First-principles data

We ran r2SCAN meta-GGA on Sc2Hf5Ir3 [P4/mbm, tetragonal] and found that its energy of formation is -0.70 eV per atom.
We ran r2SCAN meta-GGA on V2OsSi [F-43m] and found that its energy of formation is -0.49 eV per atom.
We ran r2SCAN meta-GGA on AgP6I [P-1, triclinic] and found that its energy of formation is -0.06 eV per atom.
When NaMgPO4 [P21, monoclinic] is calculated with r2SCAN+rVV10, the energy of formation is -2.69 eV per atom.
We ran r2SCAN+rVV10 on AgGe2SbTe4 [R3m] and found that its energy of formation is -0.06 eV per atom.
When CaLaMg2 [Fm-3m, cubic] is calculated with DFT (PBEsol), the energy of formation is -0.09 eV per atom.
We ran r2SCAN+rVV10 on Mg2ScTaO6 [R3, rhombohedral] and found that its energy of formation is -3.30 eV per atom.
We ran DFT (PBEsol) on C54 NbSi2 and found that its energy of formation is -0.63 eV per atom. When NbSi2 (P6222) is measured, the formation enthalpy is -32.1 kcal/mol (298 K).
We ran r2SCAN meta-GGA on ScTaO4 [I-4m2] and found that its energy of formation is -3.45 eV per atom.
We ran r2SCAN+rVV10 on SrCuSbF [P4/nmm, tetragonal] and found that its energy of formation is -1.88 eV per atom.
We ran r2SCAN+rVV10 on GeS2 [Pmc21] and found that its energy of formation is -0.36 eV per atom. In the lab, GeS2 (P21/c) shows a formation enthalpy of -125 kJ/mol (at 298 K, by fluorine bomb calorimetry).
We ran r2SCAN meta-GGA on TiBeP2 [P3m1, trigonal] and found that its energy of formation is -0.68 eV per atom.
We ran r2SCAN meta-GGA on FeAs2 [Pnnm] and found that its energy of formation is -0.13 eV per atom. Experimentally, it has a formation enthalpy of -86 kJ/mol (powder, high-temperature calorimetry by Stolyarova).
When La5ThTl2 [P4/mmm] is calculated with DFT (PBEsol), the energy of formation is -0.24 eV per atom.
We ran r2SCAN+rVV10 on LiBa2Sb3 [I4mm] and found that its energy of formation is -0.95 eV per atom.
When LaHfNS2 [Pnma] is calculated with r2SCAN meta-GGA, the energy of formation is -2.01 eV per atom.
We ran DFT (PBEsol) on Pt4ZnGaSi [P4/mmm] and found that its energy of formation is -0.60 eV per atom.
When SnNbSe2 [P-6m2, hexagonal] is calculated with r2SCAN+rVV10, the energy of formation is -0.78 eV per atom.
When KBa4Nb3S12 [P1] is calculated with r2SCAN+rVV10, the energy of formation is -1.71 eV per atom.
We ran HSE06 hybrid DFT on LiBeAs [Pnma, orthorhombic] and found that its energy of formation is -0.56 eV per atom.
We ran r2SCAN+rVV10 on TlF [Cmcm, orthorhombic] and found that its energy of formation is -1.87 eV per atom. As measured, TlF (Pbcm) has a formation enthalpy of -325 kJ/mol (298 K).
When Hf4Sn2B2C [R-3m] is calculated with r2SCAN meta-GGA, the energy of formation is -0.80 eV per atom.
We ran DFT (PBE) on AcMo2Tc2Ge2 [Cmmm] and found that its energy of formation is -0.25 eV per atom.
We ran optB86b-vdW on NaSnN [P63mc, hexagonal] and found that its energy of formation is -0.20 eV per atom.
When RaBeCl4 [I41/a] is calculated with DFT (PBEsol), the energy of formation is -2.02 eV per atom.
We ran rev-vdW-DF2 on beta-GaSe [P63/mmc, hexagonal] and found that its energy of formation is -0.56 eV per atom. When GaSe (phase not stated) is measured, the formation enthalpy is -35 kcal/mol (298 K, combustion calorimetry).
When BaPb2Cl6 [P321] is calculated with vdW-DF-cx, the energy of formation is -1.78 eV per atom.
When WSeBr4 [Cc, monoclinic] is calculated with r2SCAN+rVV10, the energy of formation is -0.51 eV per atom.
We ran r2SCAN+rVV10 on LiZrPtTl [F-43m] and found that its energy of formation is -0.65 eV per atom.
We ran r2SCAN+rVV10 on Th2N2Te [I4/mmm, tetragonal] and found that its energy of formation is -2.12 eV per atom.
We ran r2SCAN meta-GGA on Ba(ClO2)2 [Imm2, orthorhombic] and found that its energy of formation is -0.82 eV per atom. Experimentally, Ba(ClO2)2 (phase not stated) has a formation enthalpy of -662 kJ/mol (298.15 K).
When Ti3Se4S2 [P-3m1, trigonal] is calculated with DFT (PBEsol), the energy of formation is -1.21 eV per atom.